Simulation summary

Task: estimate the HLE17 result for Ba2PrRuO6 in No. 123 (+4.5% uniaxial deformation along [100]).
Answer: largest local magnetic moment (spin contribution) 2.035 Bohr magnetons
In experiments on unstrained Ba2PrRuO6 (P21/c), the ordered moment is 2.2 μB (powder, for Pr, 7 K, neutron diffraction).

Task: estimate the PET-OMat-S (machine-learned potential) result for MnFe3Pd3Ni in No. 25 (4 GPa).
Answer: volume 12.7 Å³ per atom

Q: What does r²SCAN+D3(BJ) give for V3Se4Te2 in No. 187?
A: The density of states within about 0.2 eV of the Fermi energy is 0.194 states/eV per atom, the spin polarisation near the Fermi level is 10.51 % and the largest local magnetic moment (spin contribution) is 1.200 Bohr magnetons.

Q: What does DFT (PBEsol) give for SrNiSn2Ge in I4mm?
A: The min. optical phonon freq. at Γ (imag. as negative) is 88.04 cm^-1.

Task: estimate the DFT (r2SCAN) result for Mo3NP in No. 63.
Answer: volume 12.6 Å³ per atom

Task: estimate the MACE-MPA-0 (machine-learned potential) result for BaRhO6I in No. 149.
Answer: Voigt–Reuss–Hill shear modulus 33.23 GPa, Young's modulus E in the Hill approximation 87.23 GPa, elastic stiffness c11 141.2 GPa, elastic stiffness c12 64.01 GPa, elastic stiffness c13 43.03 GPa and elastic stiffness c33 121.3 GPa

Q: What does HSE12s give for CdZn3S2Se2 in No. 25?
A: The computed band gap Eg is 2.36 eV.

Task: estimate the rMS-RPBEl result for Au4Ge in No. 125 (remark: doubtful: it includes the strain energy of another functional's geometry).
Answer: ΔHf 0.03 eV per atom

Task: estimate the GFN1-xTB (tight binding) result for IrRu7 in No. 225.
Answer: volume 14.1 Å³ per atom

Q: What does hybrid DFT (HSE06) give for YbFe2O4 in No. 166 (remark: doubtful; 4f levels left out)?
A: The computed band gap Eg is 1.52 eV.
When YbFe2O4 (R-3m) is measured, the optical gap is 0.1 eV (approximate, linear extrapolation of absorption coefficient, ~50 nm film on YSZ (111), optical absorption edge extrapolation).

Q: What does mBEEF give for MgLaNi2As2 in No. 164?
A: The computed band gap Eg is 0.00 eV.

Q: What does PET-OMAD-S+D3(BJ) (machine-learned potential) give for Ru2GeSi in No. 4 (under biaxial strain of +2.4% in the (010) plane, other dimensions fixed)?
A: The strain energy is 19.43 meV atom⁻¹ and the half-trace of the in-plane stress tensor (compression negative) is 9.332 GPa.

Q: What does r²SCAN+D3(BJ) give for Pt2S2SeTe in P21/m (remark: doubtful)?
A: The a-axis lattice constant is 5.350 Å.

Task: estimate the DFT (r2SCAN) result for CaCoAgSi2 in No. 119 (at the lattice parameters of CaCoCuSi2).
Answer: mean nearest-neighbour distance 2.468 Å and mean bond length between the Ag site and its 4 nearest neighbours 2.374 Å

Task: estimate the rMS-RPBEl result for MnRh2In in P4/mmm (-2% biaxial strain in the (001) plane).
Answer: net spin moment 1.13 μB/atom

Q: What does PBEsol+D3(BJ) give for KZn4P3 in No. 166?
A: The Voigt–Reuss–Hill shear modulus is 40.08 GPa, the Young's modulus E in the Hill approximation is 99.70 GPa, the elastic stiffness c11 is 137.3 GPa, the elastic stiffness c12 is 45.71 GPa and the elastic stiffness c13 is 30.87 GPa.

Q: What does PBEsol+DMFT give for Ba4NiAgO8 in Cmmm (-2% uniaxial strain along [100])?
A: The maximum PM-phase persistent d-shell moment is 0.103 Bohr magnetons, the max. instantaneous d moment is 1.204 Bohr magnetons and the quasiparticle mass enhancement is 1.133.

Task: estimate the DFT (PBEsol) result for LaFe in No. 63 (remark: doubtful: it relaxed to a cell whose proportions differ from the given one's by over 8%).
Answer: ΔHf 0.15 eV per atom

Task: estimate the DFT (PBEsol) result for CuMoF6 in No. 148.
Answer: volume 13.1 Å³ per atom

Task: estimate the hybrid DFT (HSE06) result for V2PdAu in P4/mmm (on the lattice of V2PdCu).
Answer: elastic stiffness c13 234.1 GPa, elastic stiffness c33 463.7 GPa, elastic stiffness c44 166.1 GPa and νH 0.323

Task: estimate the SevenNet-l3i5 (machine-learned potential) result for TiMo5Al2 in No. 115.
Answer: Voigt–Reuss–Hill shear modulus 74.36 GPa, Young's modulus E in the Hill approximation 201.0 GPa, elastic stiffness c11 348.2 GPa, elastic stiffness c12 188.7 GPa, elastic stiffness c13 155.3 GPa and elastic stiffness c33 341.9 GPa

Q: What does MACE-MPA-0 (machine-learned potential) give for PdHgCu3 in No. 15?
A: The volume is 14.5 Å³ per atom.

Task: estimate the DFT-LDA result for TiPt2S3Se3 in No. 156 (remark: doubtful: it includes the strain energy of another functional's geometry).
Answer: ΔHf -0.70 eV per atom

Task: estimate the HISS result for CuSnBi in No. 166 (3 GPa).
Answer: volume 23.4 Å³ per atom

Task: estimate the r²SCAN+SOC result for Y5ScPt3Pd3 in Imm2.
Answer: volume 20.6 Å³ per atom

Task: estimate the TASK result for Ti2Nb2FeAl7 in No. 44.
Answer: density of states within about 0.4 eV of the Fermi energy 0.500 states/eV per atom

Task: estimate the DFT (r2SCAN) result for Sr3SnSe in No. 221.
Answer: K0 31 GPa

Task: estimate the PET-OMat-S (machine-learned potential) result for UAu2 in No. 191 (remark: not the ground state).
Answer: volume 20.7 Å³ per atom
In experiments on it, the volume is 20.31 Å³/atom (diffraction).

Q: What does AK13 give for In2GaAlN4 in No. 38 (+1% uniaxial deformation along [100])?
A: The median photon energy of the optical transitions is 7.192 eV.

Q: What does MS1 give for MnCo in Pm-3m?
A: The net spin moment is 2.04 μB/atom.

Task: estimate the PBEsol+SOC result for MgMn2B2 in I4/mmm.
Answer: net spin moment 0.18 μB/atom

Q: What does DFT (r2SCAN) give for Y6WO12 in No. 148?
A: The computed band gap Eg is 3.44 eV.